First-principles data

Compound; Space group; System; lab value; Functional; Remark; Result
Al₂IrPt; No. 225; -; -; GAM; -; average volume per atom 14 Å³ per atom
hexagonal zinc telluride; No. 186; -; volume 27.59 Å³/atom (diffraction); Stillinger-Weber (force field); -; average volume per atom 28 Å³ per atom
BaAg2TiF8; P2/m; -; -; GGA-PBEsol; -; average volume per atom 16 Å³ per atom
AlPOTeSe₂; No. 1; -; -; r²SCAN; -; "crystal density 3.809 g cm⁻³; mean nearest-neighbour (NN) spacing 1.964 Å; length of lattice vector a 5.479 Å; unit-cell edge length b 5.879 Å; lattice constant c 6.221 Å; mean bond length at the Se site for 2-fold coordination 2.317 Å"
HfSeH₂; No. 166; -; -; vdW-DF3-opt1; -; hole conductivity effective mass (directional harmonic mean) 0.537 m_0
Ga₂Mg₃Ca₃; No. 189; -; -; HSE; doubtful: it includes the strain energy of another functional's geometry; ΔEf -0.2 eV/atom
CuAl3Sb2Te2; P-4m2; -; -; r²SCAN; -; ΔEf -0.3 eV/atom
solid hydrogen peroxide (HO); No. 92; +2.4% (110) biaxial strain, out-of-plane dimension fixed; -; DD-r²SCANH; -; calculated electronic band gap 10.6 eV
HgSbOSe; No. 5; -; -; TM; -; average volume per atom 21 Å³ per atom
B₃AlP₂Sb₂; No. 156; -; -; HISS; -; average volume per atom 17 Å³ per atom
Nb₂HfSrO₈; No. 164; in the SrHfV₂O₈ lattice; -; HSE06+BSE; -; "binding energy of the first direct exciton 1.080 eV; lowest bright exciton energy 4.841 eV; refractive index at λ = 589 nm from the Bethe–Salpeter equation 2.024"
Al₃GaInN₅; No. 160; -; -; PET-MAD-S 1.6 (machine-learned potential); -; "Hill shear modulus 101.5 GPa; isotropic Young's modulus in the Voigt–Reuss–Hill (VRH) scheme 256.8 GPa; C11 343.3 GPa; C12 106.8 GPa; C13 81.63 GPa; C33 414.7 GPa"
NiZr₂Y; No. 99; -; -; GGA-PBEsol; -; elastic Debye temperature θD 287.4 K
TaAgS₃; No. 63; -; -; r²SCAN; -; ΔEf -0.8 eV/atom
Mg2TiTaN4; P2/m; -; -; HSE; -; calculated electronic band gap 0.0 eV
InZnAu₄La; No. 119; -; -; r²SCAN; -; ΔEf -0.6 eV/atom
InLaF₆; No. 148; -; -; SevenNet-l3i5 (machine-learned potential); -; ΔEf -3.4 eV/atom
Sn₃ZrO₈; No. 47; -; -; HSE; -; calculated electronic band gap 3.4 eV
2H-tin(IV) sulfide; No. 164; ε_[11-20] = +1.6%, uniaxial; unstrained SnS2 (CdI2 type (C6), P-3m1): smallest direct gap 2.88 eV (direct transition, optical absorption); TASK; -; calculated smallest direct gap 2.667 eV
InNaK₂I₄; No. 10; [010] axis strained by +1.5%, remaining dimensions unchanged; -; mBEEF; -; "E_strained − E_unstrained 0.680 meV/atom; longitudinal stress in uniaxial tension (+) or compression (−) 0.384 GPa"
Al₂Na₅; No. 166; -; -; DFT-LDA; -; average volume per atom 25 Å³ per atom
La2SbTe; P4/mmm; -; -; DFT-LDA; -; calculated electronic band gap 0.0 eV
calcium dioxide; No. 71; ε_biax = -2.25% in the (100) plane; -; r²SCAN; -; "wavenumber of the lowest-lying optical phonon at the Brillouin zone centre (negative if imaginary) 230.6 cm⁻¹; lattice thermal conductivity at room temperature, averaged over x, y and z 20.05 W/(m K); isotropic average of the lattice thermal conductivity tensor at room temperature in the absence of isotopic disorder 20.29 W/(m K)"
Sn₂Pb₃MgTe₆; No. 156; -; -; r²SCAN+SOC; -; average volume per atom 33 Å³ per atom
InZnAs2; P2/m; -; -; BEEF-vdW; -; "N(E) within ~0.2 eV of EF 0.377 states/eV per atom; average band velocity magnitude at EF 7.744 10⁵ m/s"
SnZnS₂; No. 12; -; -; r²SCAN; -; wavenumber of the lowest-lying optical phonon at the Brillouin zone centre (negative if imaginary) -143.6 cm⁻¹
AgSbTe; C2/m; -; -; PET-OMat-S (machine-learned potential); without LO-TO splitting; highest-frequency Γ mode without LO–TO splitting 161 cm⁻¹
AlGa₂InSb₄; No. 25; -; -; PET-MAD-S 1.6 (machine-learned potential); -; "Hill shear modulus 25.26 GPa; isotropic Young's modulus in the Voigt–Reuss–Hill (VRH) scheme 64.27 GPa; Poisson's ratio (Voigt–Reuss–Hill average) 0.273; theoretical Vickers hardness (Hv, empirical model) 3.814 GPa; longitudinal wave velocity of the polycrystalline aggregate 3.932 km/s; speed of sound (shear waves, polycrystal) 2.199 km/s"
Ni₂VHfGe₄; No. 99; in the HfTiNi₂Ge₄ lattice; -; r²SCAN; -; net spin moment 0.2 μ_B/atom
SrInGeH; P3m1; -; -; vdW-DF3-opt2; -; wavenumber of the lowest-lying optical phonon at the Brillouin zone centre (negative if imaginary) 100.7 cm⁻¹
VCoGe; P63/mmc; -1.6% biaxial strain in the (0001) plane; -; r²SCAN; -; calculated electronic band gap 0.0 eV
Cu2Sb-type manganese aluminum germanide; No. 129; ε_biax = -1% in the (110) plane; unstrained MnAlGe (Cu2Sb type, P4/nmm): saturation moment per atom 0.567 μB; HSE12; -; net spin moment 1.3 μ_B/atom